DFT results

Au3Zn2Al in Cmmm was studied in r2SCAN, where its cell volume per atom equals 15.7 Å³ per atom. Al3Te2Se in C2/m was studied in SevenNet-l3i5 (machine-learned potential), where its cell volume per atom equals 23.2 Å³ per atom. Within r2SCAN, the calcium scandium copper germanide CaScCu₂Ge₂ in P-3m1 is found to have a cell volume per atom of 18.2 Å³ per atom. Ti3Pt in Pm-3n was studied in LDA, where its cell volume per atom equals 15.0 Å³ per atom. When Ti3Pt (Pm-3n) is measured, the volume is 15.91 Å³/atom (diffraction).